Within r²SCAN, Li₆BiSb [R-3m, rhombohedral] is found to have an enthalpy of formation of -0.7 eV atom⁻¹. PaF₄ (protactinium tetrafluoride) [P-42₁c, tetragonal] was studied in r²SCAN, where its magnitude of the spin contribution to the protactinium magnetic moment in the presence of SOC equals 0.75 μ_B and its total spin magnetization with SOC equals 0.92 μB per formula unit. Within r²SCAN, Sc4CNS2 [P2/m] is found to have a first-neighbor distance r(Sc–C) of 2.30 Å, a first-neighbor distance r(Sc–N) of 2.31 Å and a first-neighbor distance r(Sc–S) of 2.60 Å. Within r²SCAN, Ir-193 Moessbauer spectrometry of Mg₄IrAg₃ [P4/mmm, tetragonal] is found to have an isomer shift (IS) at the Ir site relative to Ir metal of -0.34 mm/s. Within r²SCAN+rVV10, Rb₃YU₂S₆ [C2/m, monoclinic] is found to have a volume of 28 Å³/atom. Within r²SCAN+U+rVV10, Rb₂LiMnBr₅ [Cmc2₁, orthorhombic] is found to have a theoretical smallest valence-to-conduction band separation at the same k-point of 4.06 eV. Cu₂Al₃ [P-3m1, trigonal] was studied in r²SCAN, where its resistivity × MFP, worst axis equals 15.5 ×10⁻¹⁶ Ω m². Ba3Ni6V2O8(AsO4)4 [P1] was studied in r²SCAN+U, where its m_h* along a equals 3.4 mₑ and its hole eff. mass (10° from ab-plane normal) equals 4.0 mₑ. Within r²SCAN+rVV10, Rb₂Li₄BiSb [Pmm2, orthorhombic] is found to have a 4p orbital population per Rb atom (occupied states) of 6.0, a Rb 4p-band center vs. VBM (occupied states) of -12.23 eV, a 6s orbital population per Bi atom (occupied states) of 1.7, a Bi 6s-band center vs. VBM (occupied states) of -9.78 eV, a 6p orbital population per Bi atom (occupied states) of 4.8 and a Bi 6p-band center vs. VBM (occupied states) of -1.20 eV. Within r²SCAN, Pd₄Au₂Sn [P1, triclinic] is found to have a volume of 16 Å³/atom. Cs₃AuSe₂ [R-3c, rhombohedral] was studied in HSE, where its theoretical electronic band gap equals 2.9 eV. BaGeSe3 [C2/m] was studied in r²SCAN+rVV10, where its electron effective mass m_e* at 14° from a equals 0.53 mₑ, its conduction-band effective mass at 14° from the normal to the (001) plane equals 0.95 mₑ and its m_e*[010] equals 1.0 mₑ. Ca₂Au₄ZnSn₃ [P-4m2, tetragonal] was studied in r²SCAN, where its partial DOS of Ca 3d states at E_F per eV and Ca atom equals 0.42, its partial DOS of Au 5d states at E_F per eV and Au atom equals 0.10, its partial DOS of Zn 3d states at E_F per eV and Zn atom equals 0.007, its partial DOS of Sn 5s states at E_F per eV and Sn atom equals 0.041 and its partial DOS of Sn 5p states at E_F per eV and Sn atom equals 0.54. Within r²SCAN, Mg8CoGa2 [C2/m] is found to have an average volume of magnesium atoms by Bader partitioning of 8.4 Å³, an average volume of cobalt atoms by Bader partitioning of 54.5 Å³ and an average volume of gallium atoms by Bader partitioning of 47.3 Å³. HfCu4Zn8 [I4/mmm] was studied in r²SCAN, where its partial DOS of Hf 5d states at E_F per eV and Hf atom equals 1.32, its partial DOS of Cu 3d states at E_F per eV and Cu atom equals 0.10 and its partial DOS of Zn 3d states at E_F per eV and Zn atom equals 0.009. Within r²SCAN shifted to the HSE06 gap, RbK2PdF5 [P4/mbm] is found to have a refractive index at 589 nm (E ⊥ c) of 1.52 and a refractive index n_c at 589 nm of 1.54. Within HSE, WSiO₅ [C2/c, monoclinic] is found to have a theoretical smallest valence-to-conduction band separation at the same k-point of 3.86 eV, a theoretical band gap in the presence of spin-orbit coupling of 3.80 eV and a theoretical minimum direct band gap with spin-orbit coupling of 3.80 eV. RbLiRuCl6 [P312] was studied in r²SCAN+rVV10, where its EFG V_zz (Rb) equals -3.50 ×10²¹ V/m², its EFG asymmetry (Rb) equals 0.00, its absolute value of the nuclear quadrupole coupling constant of rubidium equals 11.3 MHz, its highest NQR transition frequency for Rb equals 5.64 MHz, its EFG V_zz (Li) equals 0.018 ×10²¹ V/m² and its EFG asymmetry (Li) equals 0.00. Within r²SCAN, Ba2Ag12Al5 [R-3m] is found to have a bare Drude plasma energy of 3.94 eV, an unscreened plasma energy (minimum over polarisation directions) of 3.77 eV, a position of the lowest plasmon resonance of 8.84 eV, a −ε_1/ε_2 at 633 nm of 0.80, a solar absorptance of an opaque sample of 30 % and a daylight transmission at 10 nm thickness of 31 %. Within r²SCAN shifted to the HSE06 gap, SrGa₂S₄ (strontium thiogallate) [Cccm, orthorhombic] is found to have a refractive index n_a at 589 nm of 2.38, a refractive index for 589 nm light polarised parallel to the b-axis of 2.21 and a refractive index n_c at 589 nm of 2.21. TlVI₄ [P-1, triclinic] was studied in r²SCAN+U+rVV10, where its theoretical smallest valence-to-conduction band separation at the same k-point equals 0.30 eV and its theoretical band gap in the presence of spin-orbit coupling equals 0.00 eV. Within r²SCAN+U, CaAg₂CuF₆ [P2₁/c, monoclinic] is found to have a theoretical electronic band gap of 2.2 eV. C4H6CdN8S2 [P21/c] was studied in r²SCAN+rVV10, where its average net Bader charge per Cd atom equals 1.14 e, its average net Bader charge per C atom equals 0.56 e, its average net Bader charge per N atom equals -0.45 e, its average net Bader charge per H atom equals 0.09 e and its average net Bader charge per S atom equals -0.16 e. YbB₁₂ (ytterbium dodecaboride) [Fm-3m, cubic] was studied in r²SCAN, where its bulk modulus (K) equals 215 GPa. Experimentally, it has a bulk modulus of 201.5 GPa (single crystal, 0 K, ultrasonic pulse-echo).